Simulation summary

Task: estimate the PBEsol result for K2TeS3 (space group Cc).
Answer: E_f -0.75 eV/atom

Q: What does PBEsol give for hexagonal BiCa2Li2Sb (space group P-6m2, hexagonal)?
A: The bulk modulus K is 37 GPa.

Task: estimate the PET-OMat-S (machine-learned potential) result for In4GaSb5 (space group R3m).
Answer: bulk modulus K 39 GPa

Task: estimate the r2SCAN+rVV10 result for Sn3SSe2 (space group C2/c).
Answer: E_f -0.45 eV/atom

Task: estimate the HSE06 result for VSn3O8 (space group Immm).
Answer: atomic volume 11.4 A^3/atom

Q: What does PBEsol give for sulvanite Cu3NbTe4 (space group P-43m) (remark: without LO-TO splitting)?
A: The ω_max(Γ) is 262 cm-1.

Task: estimate the PBEsol result for Ca8SnGeP2 (space group I4/mmm).
Answer: calculated Eg 0.00 eV

Task: estimate the PET-MAD-S 1.6 (machine-learned potential) result for La3ZnIn2 (space group P4/mmm) (+2.25% biaxial strain in the (001) plane).
Answer: strain energy per atom 1.561 meV/atom and average in-plane stress (σxx + σyy)/2 (tensile > 0) 0.417 GPa

Q: What does PBEsol give for tetragonal Zr2PdAs3 (zirconium palladium arsenide) (space group P-4m2, tetragonal)?
A: The E_f is -0.88 eV/atom.

Task: estimate the PBEsol+SOC result for monoclinic Mo-Nb-Al compound MoNbAl6 (space group C2/m, monoclinic).
Answer: magnetization M 0.06 μB per atom

Task: estimate the rVV10 result for orthorhombic AlAsInP (space group Pmm2, orthorhombic) (under biaxial strain of +2% in the (001) plane).
Answer: atomic volume 25.6 A^3/atom

Task: estimate the PBEsol result for Ca3NbVO8 (space group Cm).
Answer: E_f -2.90 eV/atom

Task: estimate the r2SCAN+D3(BJ) result for monoclinic Se (selenium) (space group C2/m, monoclinic) (external pressure of 4 GPa).
Answer: lowest Γ-point phonon frequency excluding acoustic modes (imaginary reported as negative) 40.33 cm-1

Task: estimate the r2SCAN result for monoclinic Ir2RhS6Te3 (space group C2/m, monoclinic).
Answer: density of states N(E) averaged over approximately EF ± 0.4 eV 0.284 states/eV per atom and max. Γ phonon freq. (computed cell) 381.4 cm-1

Task: estimate the SCAN result for monoclinic AsGa4In2N4Sb (space group C2, monoclinic).
Answer: calculated Eg 0.00 eV

Q: What does r2SCAN+D4 give for orthorhombic LuMgNO (space group Pmma, orthorhombic)?
A: The lowest Γ-point phonon frequency excluding acoustic modes (imaginary reported as negative) is 75.91 cm-1, the average high-frequency dielectric constant is 4.566 and the mean long-wavelength refractive index is 2.137.

Task: estimate the r2SCAN+D3(BJ) result for trigonal Mo3S6Te2Ti (space group P3m1, trigonal) (remark: without LO-TO splitting).
Answer: ω_max(Γ) 448 cm-1

Task: estimate the PBEsol on HSE06 bands with spin–orbit coupling result for rhombohedral ordered Ga0.5Al0.5N (space group R-3m, rhombohedral).
Answer: direction-averaged μe at 300 K 554.0 cm² V⁻¹ s⁻¹, electron mobility in the ab plane at 300 K 569.8 cm² V⁻¹ s⁻¹, electron mobility parallel to c at 300 K 522.5 cm² V⁻¹ s⁻¹, electron mobility parallel to the applied stress at 300 K 522.5 cm² V⁻¹ s⁻¹, mean electron mobility transverse to the applied stress at 300 K 569.8 cm² V⁻¹ s⁻¹ and isotropically averaged hole mobility (T = 300 K) 34.10 cm² V⁻¹ s⁻¹
When Ga0.5Al0.5N (alloy, P63mc) is measured, the electron mobility is 33.6 cm²/(V s) (film, doped, 1.4e+18 carriers per cm³, 295 K, Hall mobility, van der Pauw Hall effect). When Ga0.5Al0.5N (alloy, wurtzite, P63mc) is measured, the hole mobility is 2.7 cm²/(V s) (film, 2.2e+17 carriers per cm³, p-type, Mg-doped, on AlN/sapphire template).

Q: What does HSE06 give for stannite-type CZTSe?
A: The calculated Eg^dir is 0.617 eV.
Experimentally, Cu2ZnSnSe4 (kesterite, I-4) has a band gap of 1.05 eV (direct, at zone centre, diffuse reflectance and transmission).

Q: What does PET-OMat-S (machine-learned potential) give for trigonal Ti-Pt-Al compound Ti2PtAl3 (space group P3m1, trigonal)?
A: The lowest Γ-point phonon frequency excluding acoustic modes (imaginary reported as negative) is 38.32 cm-1.

Q: What does rVV10 give for monoclinic Se4Sn2TaTe2 (space group C2/m, monoclinic)?
A: The density of states N(E) averaged over approximately EF ± 0.2 eV is 0.504 states/eV per atom.

Q: What does BEEF-vdW give for hexagonal AlAsC2Mo4 (space group P-6m2, hexagonal) (cell parameters taken from Nb4AlC2As)?
A: The density of states N(E) averaged over approximately EF ± 0.2 eV is 0.705 states/eV per atom.

Q: What does rVV10 give for cubic Ni-Ag compound Ni3Ag (space group Pm-3m, cubic) (cell parameters taken from Ni3In)?
A: The density of states N(E) averaged over approximately EF ± 0.2 eV is 1.419 states/eV per atom, the ⟨vF⟩ is 2.389 10⁵ m/s, the spin polarization around the Fermi energy is -70.80 % and the maximum local spin moment is 0.546 Bohr magnetons.

Q: What does r2SCAN give for tetragonal MgAg2SnTe4 (magnesium silver tin telluride) (space group I-4, tetragonal) (+1.2% [100] uniaxial strain)?
A: The atomic volume is 33.7 A^3/atom.

Task: estimate the WC result for Ba2InO4 (space group I4/mmm).
Answer: calculated Eg 0.00 eV

Task: estimate the TPSS result for hexagonal TiAs (titanium arsenide) (space group P-6m2, hexagonal).
Answer: density of states N(E) averaged over approximately EF ± 0.2 eV 0.564 states/eV per atom, ⟨vF⟩ 2.873 10⁵ m/s, spin polarization around the Fermi energy -8.21 % and maximum local spin moment 0.575 Bohr magnetons

Task: estimate the PBEsol result for AgHTe (space group P21/m).
Answer: atomic volume 19.4 A^3/atom

Q: What does PBEsol give for cubic Ir-Zn compound Ir7Zn (space group Fm-3m, cubic)?
A: The calculated Eg is 0.00 eV.

Q: What does LDA give for delta′-niobium nitride (space group P6_3/mmc, hexagonal) (-0.75% [1-100] uniaxial strain)?
A: The atomic volume is 10.5 A^3/atom.
Experiment gives unstrained NbN (P63/mmc) a volume of 10.55 Å³/atom (diffraction).

Q: What does PBEsol+DMFT give for hexagonal KNbSe2 (potassium niobium selenide) (space group P6_3/mmc, hexagonal)?
A: The maximum long-time d-shell magnetic moment in the paramagnetic phase is 0.000 Bohr magnetons and the largest instantaneous d-shell moment m_inst is 1.697 Bohr magnetons.

Task: estimate the EAM (force field) result for orthorhombic Ti-Ta-Mo compound Ti2TaMo3 (space group Cmmm, orthorhombic) (uniaxial [100] strain of +2%, laterally clamped).
Answer: strain energy per atom 6.243 meV/atom and uniaxial tensile stress (negative in compression) 5.952 GPa

Task: estimate the SOGGA11 result for NiSnP (space group F-43m).
Answer: atomic volume 18.2 A^3/atom